Simulation summary

monoclinic Mn₄GaAlP₄ (C2/m, no. 12) by PBE -> net moment 0.2 μB/atom
Heusler Co2MnGa (Fm-3m) by PBE -> net moment 1.0 μB/atom; vs experiment: saturation moment per atom 1.012 μB (L21 full Heusler (Cu2MnAl type), magnetometry)